First-principles data

* triclinic C7H7BrN2O (space group P-1, No. 2): HSE06+D3(BJ) (remark: doubtful: it includes the strain energy of another functional's geometry) ΔHf -0.2 eV atom⁻¹
* rhombohedral InTlCl6 (space group R-3, No. 148): SevenNet-0 (machine-learned potential) C44 15.91 GPa, ν (Hill average) 0.155, longitudinal wave velocity of the polycrystalline aggregate 2.730 km s⁻¹, transverse elastic wave velocity in the polycrystal 1.745 km s⁻¹, Debye temperature from elastic constants 186.5 K
* MnB4 (space group Pnnm), +0.75% uniaxial strain along [100]: r2SCAN calculated band gap 0.0 eV
* tetragonal La3PdNi2 (space group P4/mmm, No. 123): PBEsol (remark: without LO-TO splitting) ω_max(Γ) 120 cm^-1
* orthorhombic DyLuNi2Ga4 (space group Amm2, No. 38): HSE06 (remark: not the ground state) calculated band gap 0.0 eV
* tetragonal Mg3Cd2ZnTe6 (space group P-4m2, No. 115), +1.5% axial strain in the [001] direction: r2SCAN calculated Eg^dir 1.982 eV
* monoclinic BaGd2S3 (space group C2/m, No. 12), in the BaGd2Se3 lattice: PBEsol magnetic moment per atom 0.0 μ_B/atom
* rhombohedral vanadium ditelluride (VTe2) (space group R3m, No. 160), at p = 0.5 GPa: LDA (remark: doubtful: differences from other cells or methods may come from unequal k-meshes, smearings or other settings) D(E) averaged from about 0.2 eV below to about 0.2 eV above EF 0.799 states/eV per atom, spin polarization near the Fermi level -22.23 %, max. atomic spin moment ms 0.556 μB
* Lu2ZnNi2 (space group Immm): PBEsol average volume per atom 17 A^3/atom
* double perovskite Sr2AlTaO6 (space group Fm-3m): HSE06+BSE exciton binding energy (lowest direct state) 0.944 eV, optical reflectance for 589 nm light 11.85 %, n(589 nm) 2.050
* tetragonal NiSiP2 (space group P-4m2, No. 115), +1% biaxial (001) strain at constant perpendicular cell length: r2SCAN D(E) averaged from about 0.2 eV below to about 0.2 eV above EF 0.412 states/eV per atom, mean carrier speed at the Fermi energy 5.044 10⁵ m/s, E_strain 2.377 meV per atom, direction-averaged in-plane stress σip (positive for tension) 2.272 GPa
* tetragonal NiPdAuZn3 (space group I4/mmm, No. 139), ε_biax = -0.75% in the (110) plane: HSEsol D(E) averaged from about 0.4 eV below to about 0.4 eV above EF 0.245 states/eV per atom
* orthorhombic Nb3Al4 (space group Immm, No. 71): SevenNet-0 (machine-learned potential) (remark: doubtful: it relaxed to a cell whose proportions differ from the given one's by over 8%) Hill-averaged shear modulus GH 17.21 GPa, VRH-averaged elastic modulus E 49.35 GPa, ν (Hill average) 0.434, longitudinal wave velocity of the polycrystalline aggregate 5.208 km s⁻¹, transverse elastic wave velocity in the polycrystal 1.776 km s⁻¹, Debye temperature from elastic constants 234.7 K
* trigonal ZrCo2P2 (space group P-3m1, No. 164): revTPSS D(E) averaged from about 0.2 eV below to about 0.2 eV above EF 0.820 states/eV per atom
* L10 CoPt (space group P4/mmm), -1.5% biaxial strain in the (001) plane: WC magnetic moment per atom 1.1 μ_B/atom [experiment: unstrained CoPt (P4/mmm): net moment = 1.2 μB/atom]
* tetragonal V5CrRu4 (space group P4/mmm, No. 123): optPBE-vdW average volume per atom 13 A^3/atom
* cubic potassium manganese chloride (KMnCl3) (space group Pm-3m, No. 221), ε_biax = -1% in the (111) plane: HISS magnetic moment per atom 0.0 μ_B/atom
* tetragonal Ba2CaRuSe6 (space group I4/m, No. 87), ε_biax = +2.4% in the (001) plane: SOGGA D(E) averaged from about 0.2 eV below to about 0.2 eV above EF 0.693 states/eV per atom, spin polarization near the Fermi level -37.35 %, max. atomic spin moment ms 0.760 μB
* Cs3ScF6 (space group Fm-3m): r2SCAN CBM effective mass 0.47 m_e
* monoclinic Au5CoCu4Bi2 (space group Cm, No. 8), in the Ni5CoCu4Bi2 lattice: r2SCAN (remark: doubtful: it relaxed to a cell whose proportions differ from the given one's by over 8%) magnetic moment per atom 0.1 μ_B/atom
* Sc4Ag2PdAl (space group R-3m): SevenNet-0 (machine-learned potential) C44 8.50 GPa, ν (Hill average) 0.432, longitudinal wave velocity of the polycrystalline aggregate 4.112 km s⁻¹, transverse elastic wave velocity in the polycrystal 1.424 km s⁻¹, Debye temperature from elastic constants 179.0 K
* tetragonal CoTeO (space group P4/nmm, No. 129): r2SCAN ΔHf -0.5 eV atom⁻¹
* Ca3HfZrO7 (space group I4mm), on the lattice of Ca3HfTiO7: WC calculated band gap 3.2 eV
* tetragonal Zr3Ga2 (space group P4/mbm, No. 127): vdW-DF3-opt2 D(E) averaged from about 0.2 eV below to about 0.2 eV above EF 1.100 states/eV per atom
* orthorhombic Ru2IrCo3Ni2 (space group Pmmm, No. 47), ε_biax = -1.5% in the (001) plane: PBEsol D(E) averaged from about 0.2 eV below to about 0.2 eV above EF 1.246 states/eV per atom, spin polarization near the Fermi level -11.53 %, max. atomic spin moment ms 1.474 μB, E_strain 7.009 meV per atom, direction-averaged in-plane stress σip (positive for tension) -6.400 GPa
* orthorhombic ScB3N4 (space group Amm2, No. 38): GFN1-xTB (tight binding) calculated Eg^dir 0.736 eV
* tetragonal dimanganese boride (Mn2B) (space group I4/mcm, No. 140), +1.5% axial strain in the [100] direction: r2SCAN D(E) averaged from about 0.2 eV below to about 0.2 eV above EF 0.777 states/eV per atom, E_strain 2.463 meV per atom, longitudinal stress in uniaxial tension (+) or compression (−) 6.284 GPa
* tetragonal ScAg2O4 (space group I41/a, No. 88), -1.5% axial strain in the [001] direction: PET-MAD-S 1.6 (machine-learned potential) E_strain 1.667 meV per atom, longitudinal stress in uniaxial tension (+) or compression (−) -3.209 GPa
* trigonal ScLaAl2O6 (space group P-3m1, No. 164): GW (G0W0 from PBE) calculated Eg^dir 5.652 eV
* CaIn2O4 (space group Fd-3m): PBEsol CBM effective mass 0.30 m_e
* tetragonal ordered GaTe0.5S0.5 (space group P4/mmm, No. 123): r2SCAN lowest q = 0 optical phonon frequency ν_opt (minus sign if imaginary) -141.9 cm^-1
* cubic NiNb (space group Pm-3m, No. 221): OFR2 D(E) averaged from about 0.2 eV below to about 0.2 eV above EF 1.442 states/eV per atom, mean carrier speed at the Fermi energy 3.341 10⁵ m/s